Calculated properties

## NpI3 (P63/m)
DFT-r2SCAN results
remark: not the ground state; doubtful
lowest zone-center optical phonon frequency (negative if imaginary): 44.67 cm-1

## inverse perovskite Ca3SnO, -0.75% (110) biaxial strain
DFT-r2SCAN results
volume per atom: 22.2 Å³ per atom
lab value: unstrained Ca3SnO (Pm-3m): volume 22.59 Å³/atom (diffraction)

## monoclinic Br1 Cr1 Se1 (C2/m, monoclinic), spiral order, spins rotating in 120° steps
rVV10 results
total magnetic moment per atom: 0.00 μ_B/atom

## YPd5Al4 (P4/mmm), -1.5% uniaxial strain along [100]
vdW-DF2 results
density of electronic states g(E) within roughly 0.2 eV on either side of the Fermi level: 0.400 states/eV per atom

## monoclinic Al1 In4 P2 Sb3 (C2, monoclinic), shear strain of +5.4% between the [001] and [010] directions
DFT-r2SCAN results
CBM effective mass: 0.05 m_0

## Sn2Ge2Pb3 (R3m)
DFT-r2SCAN results
density of electronic states g(E) within roughly 0.4 eV on either side of the Fermi level: 0.196 states/eV per atom

## hexagonal Mn1 S2 (P6_3mc, hexagonal), -3.6% (0001) biaxial strain
rev-vdW-DF2 results
total magnetic moment per atom: 0.86 μ_B/atom

## Pb4CdS5 (I4)
LAK results
CBM effective mass: 0.29 m_0

## orthorhombic Ge1 Hf2 O8 Zr1 (Cmmm, orthorhombic)
DFT-PBEsol results
polycrystalline transverse sound velocity: 3.737 km/s
elastic Debye temperature θ_D: 547.0 K

## monoclinic C1 Ge4 Si4 Sn1 (Cm, monoclinic), +2.25% biaxial strain in (100), no Poisson relaxation
r²SCAN+SOC results
strain energy: 12.56 meV atom⁻¹
half-trace of the in-plane stress tensor (compression negative): 4.278 GPa

## orthorhombic As3 Cs1 K1 (Fmmm, orthorhombic)
DFT-r2SCAN results
formation enthalpy: -0.56 eV/atom

## LaMnIn5 (P4/mmm), +0.5% biaxial strain in the (100) plane
WC results
density of electronic states g(E) within roughly 0.2 eV on either side of the Fermi level: 0.601 states/eV per atom
spin polarisation near the Fermi level: -25.67 %
maximum local spin moment: 3.040 μ_B

## trigonal C6 Ge2 Si5 Sn3 (P3m1, trigonal)
rev-vdW-DF2 results
volume per atom: 15.1 Å³ per atom

## Nb3Ir (Pm-3n), +2.4% biaxial strain in the (111) plane
r²SCAN+rVV10 results
density of electronic states g(E) within roughly 0.2 eV on either side of the Fermi level: 0.598 states/eV per atom

## orthorhombic B2 Co3 Pt1 (Fmm2, orthorhombic)
PET-OMat-S (machine-learned potential) results
formation enthalpy: -0.15 eV/atom

## hexagonal Cr1 Ge1 Ta1 (P-62m, hexagonal)
DFT-HSE06 results
volume per atom: 14.3 Å³ per atom

## rhombohedral Ge1 Pb4 Te5 (R-3m, rhombohedral)
DFT-r2SCAN results
volume per atom: 33.2 Å³ per atom

## monoclinic Ag1 Cd1 S4 Tl1 Zn1 (C2, monoclinic)
DFT-r2SCAN results
volume per atom: 23.9 Å³ per atom

## A15 Nb
vdW-DF3-opt1 results
volume per atom: 18.0 Å³ per atom
lab value: Nb (Im-3m): volume 18.07 Å³/atom (diffraction)

## triclinic Co1 Ni1 Pd2 Sb8 (P-1, triclinic), +1.5% (001) biaxial strain
DFT-r2SCAN results
volume per atom: 22.1 Å³ per atom

## Bi1 Ge1 Sb1 Te4, 2D sheet
DFT-r2SCAN results
formation enthalpy: -0.12 eV/atom

## Cl2 Mg1, 2D sheet, in-plane strain: +0.5%, biaxial
GW (G0W0@r²SCAN) results
remark: doubtful
computed VBM–CBM gap: 10.04 eV

## tetragonal Cd5 S4 Se1 (I4/m, tetragonal), +2% strain applied along the [001] axis
TM results
volume per atom: 20.7 Å³ per atom

## orthorhombic Ge1 N4 O2 Sn1 Ti8 (Imm2, orthorhombic), -1.2% (001) biaxial strain
r²SCAN+D3(BJ) results
computed VBM–CBM gap: 0.00 eV

## orthorhombic Mo1 O3 (Cmcm, orthorhombic)
ωB97X results
computed VBM–CBM gap: 5.96 eV
lab value: Mo1 O3 (Pnma): band gap 2.8 eV (powder, diffuse reflectance)

## tetragonal Ni2 Pt5 Ru1 Ti2 (P4/mmm, tetragonal), using the Ti2RuNi2Al5 cell parameters
DFT-r2SCAN results
average distance from each atom to its closest neighbor: 2.594 Å
average distance from the Pt site to its first coordination shell: 2.764 Å

## cubic Se2 Sn1 (Fd-3m, cubic), using the SnS2 cell parameters
DFT-r2SCAN results
computed direct band gap: 0.513 eV
lab value: unstrained Se2 Sn1 (CdI2 type (C6), P-3m1): smallest direct gap 1.62 eV (direct transition, optical absorption)

## Zr6GeSb (Pm-3)
optB88-vdW results
remark: doubtful: it includes the strain energy of another functional's geometry
formation enthalpy: -0.35 eV/atom

## cubic F6 Pd1 Ta1 (Fm-3m, cubic)
r²SCAN+rVV10 results
formation enthalpy: -2.67 eV/atom

## Co4InSn2Sb (I4/mmm)
GAM results
density of electronic states g(E) within roughly 0.2 eV on either side of the Fermi level: 0.835 states/eV per atom

## rhombohedral Bi6 O8 Se1 (R-3, rhombohedral), using the Bi6O8S cell parameters
DFT-HSE06 results
computed VBM–CBM gap: 2.74 eV

## triclinic C14H4S12 (P-1, triclinic), +3% strain applied along the [010] axis
HSE06+D3 results
remark: doubtful: the cells may differ in a second way, such as a distortion that only some of them made, so their differences needn't come from the stated change
volume per atom: 16.4 Å³ per atom
lab value: unstrained C14H4S12 (P-1): volume 15.67 Å³/atom (292 K, diffraction)